crystal; space group; system; functional; remark; result; expt.
Ba3Ca2As4; C2/m, monoclinic; -; GGA-PBEsol; -; lowest optical phonon at the zone centre (negative if imaginary) 30.31 cm⁻¹; -
V2Pt; Fmmm, orthorhombic; cell parameters taken from V2Ni; HSE; -; "density of states within about 0.2 eV of the Fermi level 0.663 states/eV per atom; mean Fermi velocity 4.928 10⁵ m/s"; -
L21 Co2MnSb; -; -; r2SCAN+SOC; -; magnetic moment 1.5 μB/atom; -
molybdenum monophosphide (MoP); Cmcm, orthorhombic; cell parameters taken from CrP; HSE; -; theoretical band gap 0.0 eV; unstrained MoP (P-6m2): band gap 0 eV (a metal, no gap)
CaSnF6; C2/m, monoclinic; -; GGA-PBEsol; without LO-TO splitting; highest zone-center phonon 609 cm-1; -
Co2C; Pnnm; -2.4% uniaxial strain along [100]; HSE; without LO-TO splitting; highest zone-center phonon 686 cm-1; -
SrBaBr2; R-3m; -; MACE-MPA-0 (machine-learned potential); doubtful: it relaxed to a cell whose proportions differ from the given one's by over 8%; formation energy -1.6 eV/atom; -
Ta4AlGe; I422, tetragonal; -; DFT-LDA; -; density of states within about 0.4 eV of the Fermi level 0.639 states/eV per atom; -
PbSnSTe; C2/m, monoclinic; -; HSE; -; volume 29 Å³/atom; -
InGa2P2As; I-4m2; -; r²SCAN; -; volume 23 Å³/atom; -
RbGaTe2; I4/mcm, tetragonal; -; r²SCAN; -; volume 35 Å³/atom; -
Ge2SSe2Te; P3m1, trigonal; cell parameters taken from Zr2SSe2Te; r2SCAN+rVV10; -; "mean distance to the nearest neighbour 2.635 Å; mean distance from the Ge site to its 6 nearest neighbours 2.658 Å"; -